orthorhombic cesium lead bromide
functional: PBEsol
cell volume per atom: 36.7 A^3/atom
expt.: volume 39.66 Å³/atom (293 K, diffraction)

GeHfN8Si4 in R3m, no. 160
functional: PET-OMAD-S (machine-learned potential)
cell volume per atom: 9.4 A^3/atom

CLi4SrTe in R3m, no. 160
functional: LDA
cell volume per atom: 16.9 A^3/atom

GeC3Si12 in I-4m2
functional: PBEsol
cell volume per atom: 16.1 A^3/atom

Fe in Im-3m
functional: EAM (force field)
cell volume per atom: 11.6 A^3/atom
expt.: volume 11.78 Å³/atom (298 K, diffraction)

Al6BGaP8 in F-43m, no. 216
functional: r2SCAN+SOC
cell volume per atom: 19.3 A^3/atom

ZnSiP2 in P3m1
functional: PBE
cell volume per atom: 19.6 A^3/atom

MgZn3O4 in Cm
functional: PET-MAD-S 1.6 (machine-learned potential)
cell volume per atom: 11.8 A^3/atom

O'3-NaNiO2 in C2/m
functional: PET-OMat-S (machine-learned potential)
cell volume per atom: 10.2 A^3/atom
expt.: volume 9.98 Å³/atom (diffraction)

Ca2O5STi2 in Amm2, no. 38
functional: r2SCAN+rVV10
cell volume per atom: 13.8 A^3/atom

manganese bismuth in P6_3/mmc, no. 194
functional: PBEsol
cell volume per atom: 21.8 A^3/atom
expt.: volume 24.50 Å³/atom (diffraction)

Sn3SiGe4 in P-43m
functional: LDA
cell volume per atom: 25.4 A^3/atom

GaIn2Sb3 in P3m1, no. 156
functional: PBEsol
cell volume per atom: 32.6 A^3/atom

Ag in Fm-3m
functional: PBEsol
cell volume per atom: 16.6 A^3/atom
expt.: volume 16.87 Å³/atom (diffraction)

AuNb in Pm-3m, no. 221
functional: PBE
cell volume per atom: 18.2 A^3/atom

LuNiP in F-43m, no. 216
functional: PET-OMat-S+D3(BJ) (machine-learned potential)
cell volume per atom: 16.0 A^3/atom

NaH in Fm-3m
functional: PET-OMAD-S (machine-learned potential)
cell volume per atom: 13.8 A^3/atom
expt.: volume 14.53 Å³/atom (diffraction)

magnesium tin nitride in P3m1, no. 156
functional: PET-OMAD-S+D3(BJ) (machine-learned potential)
cell volume per atom: 13.7 A^3/atom

ilmenite potassium metaantimonate
functional: PBE
cell volume per atom: 16.1 A^3/atom
expt.: volume 15.11 Å³/atom (diffraction)

CoFe3NiPd in Amm2, no. 38
functional: PBEsol
cell volume per atom: 11.6 A^3/atom

CdEuHgLu in I-4m2, no. 119
functional: MACE-MPA-0 (machine-learned potential)
cell volume per atom: 27.1 A^3/atom

niobium tetratelluride in P4/mcc, no. 124
functional: PBEsol
cell volume per atom: 28.3 A^3/atom
expt.: volume 27.67 Å³/atom (diffraction)

As3Ga2In2P in Cm, no. 8
functional: SevenNet-l3i5 (machine-learned potential)
cell volume per atom: 25.9 A^3/atom

AlBi2Ga3PSb in Cm, no. 8
functional: PBEsol
cell volume per atom: 27.7 A^3/atom